{"compound": "cubic KSF", "space_group": "Fm-3m, no. 225", "measured": "optical gap = 9.6 eV (powder, 7.3 K, exciton peak in synchrotron VUV luminescence excitation spectrum)", "method": "GW (G₀W₀@PBE)", "calculated band gap [eV]": 11.85}
{"compound": "Hf3NbO8", "space_group": "Cmmm, no. 65", "method": "r2SCAN+D3(BJ)-ATM", "remark": "doubtful: a missing or small moment may come from starting with too little spin, or none", "calculated band gap [eV]": 0.00}
{"compound": "BaCo4P8Sr", "space_group": "P4/mmm, no. 123", "system": "(001)-plane biaxial strain: +3%, cell clamped out of plane", "method": "LDA", "calculated band gap [eV]": 0.00}
{"compound": "Sc3S4", "space_group": "Cmmm", "method": "PBEsol", "calculated band gap [eV]": 0.00}
{"compound": "CaGa2S4", "space_group": "I4/m", "measured": "CaGa2S4 (orthorhombic, Fddd): band gap = 4.2 eV", "method": "TASK", "calculated band gap [eV]": 4.08}
{"compound": "AsHfPZr", "space_group": "P-6m2, no. 187", "method": "HISS", "calculated band gap [eV]": 0.00}
{"compound": "C2H6Zn", "space_group": "P2_1/c, no. 14", "method": "mTASK", "calculated band gap [eV]": 6.95}
{"compound": "Ag2AlCl6FeI2", "space_group": "P1, no. 1", "system": "ferromagnetic (010) planes stacked antiferromagnetically", "method": "PBEsol", "calculated band gap [eV]": 0.84}
{"compound": "CsGeS3", "space_group": "P-1, no. 2", "system": "fixed CsSnS3 cell", "method": "PBE0", "calculated band gap [eV]": 3.16}
{"compound": "NiVO4", "space_group": "C2/m", "system": "-1.5% uniaxial strain along [010]", "method": "HSE06", "remark": "doubtful", "calculated band gap [eV]": 1.16}
{"compound": "Al2Cu4GaInS8", "space_group": "Amm2, no. 38", "method": "WC", "calculated band gap [eV]": 0.86}
{"compound": "AlIr3", "space_group": "I4/mcm, no. 140", "system": "+1% (001) biaxial strain", "method": "SG4", "calculated band gap [eV]": 0.00}
{"compound": "Au6In2Sb", "space_group": "C2/m, no. 12", "method": "HSE06", "calculated band gap [eV]": 0.00}
{"compound": "Rb2Cd2SbBi", "space_group": "P4mm", "system": "on the lattice of Rb2Cd2AsBi", "method": "MVS", "calculated band gap [eV]": 0.55}
{"compound": "moly disulfide", "space_group": "P-6m2, no. 187", "method": "HSE06+D3(BJ)", "calculated band gap [eV]": 1.57}
{"compound": "AgAlCuS4Tl", "space_group": "I-4, no. 82", "method": "HSE06", "calculated band gap [eV]": 1.31}